First-principles data

compound, space group, functional, remark, heat of formation [eV atom⁻¹], experiment
SrAl3Si, I4mm, HSE06, -, -0.24, -
monoclinic BeZnCdTe3, Cc, LDA, -, -0.35, -
orthorhombic ScNiAl2, Cmcm, HSE06, doubtful: it includes the strain energy of another functional's geometry, -0.73, -
monoclinic Ag2InAlS2Se2, C2, PBEsol+D3(BJ), doubtful: it includes the strain energy of another functional's geometry, -0.48, -
monoclinic ordered HfS1.75Te0.25, Pm, LDA, doubtful: it includes the strain energy of another functional's geometry, -1.57, -
rhombohedral HgBe4S2Te3, R3m, r²SCAN+rVV10, doubtful: it includes the strain energy of another functional's geometry, -0.51, -
TaHfRu6, P4/mmm, BEEF-vdW, -, -0.21, -
tetragonal SmIr2Sn2, I4/mmm, r2SCAN, -, -0.50, -
orthorhombic SiSeS, I2_12_12_1, PET-OMAD-S (machine-learned potential), -, -0.53, -
tetragonal LaPdIrGe2, I-4m2, LAK, -, -0.78, -
tetragonal YCu5Sb, P4/mmm, PBEsol, -, 0.17, -
trigonal Zr2S2SeTe, P3m1, r²SCAN+rVV10, -, -1.58, -
Hf4AuZnN2, P-6m2, PBEsol+SOC, doubtful: it includes the strain energy of another functional's geometry, -1.14, -
LaPdMnGe2, I-4m2, HSE06, -, -0.87, -
orthorhombic Ba2Zn3Ga, Pmm2, r2SCAN, doubtful: it relaxed to a cell whose proportions differ from the given one's by over 8%, -0.27, -
rhombohedral RbAuF6, R-3, vdW-DF-C09, -, -1.63, -
Na2LiZr3Rh3Sn3, Imm2, HSE06, -, -0.69, -
trigonal K3RbTl4S4, P3m1, BEEF-vdW, -, -0.78, -
trigonal HfTi2C2N, P3m1, MACE-MPA-0 (machine-learned potential), -, -1.23, -
tetragonal Sr2CoO2Cl2, I4/mmm, BLYP, -, -2.28, -
tetragonal Ni3Ga2Al, P4/mmm, MACE-MPA-0 (machine-learned potential), -, -0.47, -
B20 PtAl, -, r2SCAN, -, -1.11, formation enthalpy -199.9 kJ/mol (quoted from the de Boer and Pretorius compilations)
SrCu2Ga3, P6/mmm, r2SCAN, -, -0.33, -
tetragonal ordered Na0.5Li1.5O, P-4m2, r2SCAN, -, -1.78, -
tetragonal Ti3Mo2Pt, P4/mmm, PBEsol, -, -0.43, -
Sn4S7Se, R3m, PBEsol, -, -0.43, -
trigonal C7Ge4Si, P3m1, r2SCAN, -, 0.80, -
tetragonal TiNi2Ga, P4/mmm, r²SCAN+rVV10, -, -0.43, "TiNi2Ga (Fm-3m): formation enthalpy -170 kJ/mol (298 K, direct reaction calorimetry)"
trigonal Ta2WMoC4, P3m1, PBEsol, -, -0.18, -
In3Ga2Sb5, I-4m2, r2SCAN, -, -0.22, -
trigonal PbSn2Se2Te, P3m1, rev-vdW-DF2, -, -0.47, -
orthorhombic TiNbGe2Si2, F222, PBEsol, -, -0.56, -